{"formula": "Ruddlesden–Popper KLaTiO₄", "case": "biaxially strained by +0.8% in the (001) plane", "lab value": "unstrained KLaTiO4 (P4/nmm): volume 14.20 Å³/atom (298 K, diffraction)", "xc": "DFT (PBEsol)", "mean atomic volume [Å^3/atom]": 14.1}
{"formula": "ordered Si₀.₂₅Ge₀.₇₅", "sg": "#156", "case": "biaxially strained by +1% in the (0001) plane", "xc": "DFT (PBEsol)", "mean atomic volume [Å^3/atom]": 22.3}
{"formula": "Mg₂ZnO₃", "sg": "#164", "case": "[0001] axis strained uniaxially by +3%", "xc": "rigid-ion Morse (force field)", "mean atomic volume [Å^3/atom]": 9.5}
{"formula": "PbSnS₂", "sg": "#123", "xc": "PW91", "mean atomic volume [Å^3/atom]": 26.0}